First-principles data

With PBE, we obtain for antifluorite Li₂Se (space group Fm-3m, cubic) an atomic volume of 18 Å³/atom. Experimentally, it has a volume of 18.05 Å³/atom (diffraction).
Calculations on orthorhombic tridymite (SiO₂) (space group C222₁, orthorhombic) with non-SCC DFTB (tight binding) yield an atomic volume of 14 Å³/atom. As measured, SiO2 (C2221) has a volume of 15.08 Å³/atom (diffraction).
With PET-OMat-S (machine-learned potential), we obtain for NiRuAl2 (space group P4/mmm) an atomic volume of 13 Å³/atom.
With PBE, we obtain for orthorhombic TaV (space group Cmmm, orthorhombic) an atomic volume of 16 Å³/atom.
Calculations on rhombohedral ZnCdGeSiO₆ (space group R3, rhombohedral) with SevenNet-0+D3(BJ) (machine-learned potential) yield an atomic volume of 10 Å³/atom.
Calculations on O1-NiO2 (space group P-3m1) with LDA yield an atomic volume of 9 Å³/atom.
Calculations on wurtzite BN with PBE yield an atomic volume of 6 Å³/atom. In the lab, BN (F-43m) shows a volume of 5.91 Å³/atom (diffraction).
With PET-OMat-S (machine-learned potential), we obtain for RuWO5 (space group Pm) an atomic volume of 13 Å³/atom.
With LDA, we obtain for cubic Ta (space group Im-3m, cubic) an atomic volume of 17 Å³/atom. Experimentally, it has a volume of 18.06 Å³/atom (diffraction).
With MACE-MPA-0 (machine-learned potential), we obtain for rhombohedral Cd₄S₃Te (space group R-3m, rhombohedral) an atomic volume of 23 Å³/atom.
Calculations on ceria (CeO₂) (space group Fm-3m, cubic) with PBE yield an atomic volume of 14 Å³/atom. In the lab, it shows a volume of 13.18 Å³/atom (298 K, diffraction).
Calculations on corundum-type In₂O₃ (space group R-3c, rhombohedral) with MACE-MPA-0 (machine-learned potential) yield an atomic volume of 13 Å³/atom. In experiments on it, the volume is 12.61 Å³/atom (diffraction).
With PBEsol, we obtain for hexagonal Cs₆Y₂ScAs₃Se₃ (space group P-62m, hexagonal) an atomic volume of 41 Å³/atom.
With PET-OMAD-S+D3(BJ) (machine-learned potential), we obtain for monoclinic WMoS₂Se₂ (space group Cm, monoclinic) an atomic volume of 18 Å³/atom.
Calculations on MgZnO2 (space group P4/mmm) with r2SCAN yield an atomic volume of 10 Å³/atom.
With PBEsol, we obtain for InN (space group F-43m) an atomic volume of 15 Å³/atom. Experimentally, InN (P63mc) has a volume of 15.39 Å³/atom (diffraction).
With SevenNet-0 (machine-learned potential), we obtain for tetragonal FeCoNi (space group I4mm, tetragonal) (remark: doubtful: it relaxed to a cell whose proportions differ from the given one's by over 8%) an atomic volume of 11 Å³/atom.
With revPBE, we obtain for orthorhombic BaSrTi₂O₆ (space group Imm2, orthorhombic) an atomic volume of 13 Å³/atom.
Calculations on Bi3Se4 (space group R-3m) with PBE+D3(BJ) yield an atomic volume of 28 Å³/atom. Measurements on Bi3Se4 (R-3m) find a volume of 29.67 Å³/atom (diffraction).
With LDA, we obtain for rhombohedral MoAsF (space group R3m, rhombohedral) an atomic volume of 16 Å³/atom.
With CHGNet 0.3.0 (machine-learned potential), we obtain for FeB-type YNi an atomic volume of 20 Å³/atom. In experiments on it, the volume is 20.34 Å³/atom (diffraction).
Calculations on tetragonal NbP (space group I4₁md, tetragonal) with PBEsol yield an atomic volume of 16 Å³/atom.
With CHGNet 0.3.0 (machine-learned potential), we obtain for cubic In₄SbAs₃ (space group P-43m, cubic) an atomic volume of 31 Å³/atom.
Calculations on BaTeO3 (space group P21/m) with SevenNet-0+D3(BJ) (machine-learned potential) yield an atomic volume of 19 Å³/atom. Experiment gives BaTeO3 (P21/m) a volume of 18.76 Å³/atom (diffraction).
Calculations on tetragonal SrCu₂Sb₂ (space group P4/nmm, tetragonal) with PBEsol yield an atomic volume of 22 Å³/atom.
Calculations on orthorhombic Zn₃SO₂ (space group Cmc2₁, orthorhombic) with r2SCAN yield an atomic volume of 14 Å³/atom.
Calculations on Pb4Se3S (space group Pm-3m) with PBEsol yield an atomic volume of 28 Å³/atom.
With PET-OMat-S (machine-learned potential), we obtain for tetragonal RhNiPb₄ (space group I422, tetragonal) an atomic volume of 23 Å³/atom.
Calculations on PdSeS (space group Pca21) with PBEsol yield an atomic volume of 20 Å³/atom.
With RPBE, we obtain for rhombohedral GeSi₃ (space group R-3, rhombohedral) an atomic volume of 19 Å³/atom.
With PET-OMAD-S+D3(BJ) (machine-learned potential), we obtain for CuPt-ordered InGaP₂ an atomic volume of 22 Å³/atom.
With PBE, we obtain for cubic W (space group Im-3m, cubic) an atomic volume of 16 Å³/atom. Measurements on it find a volume of 15.85 Å³/atom (298 K, diffraction).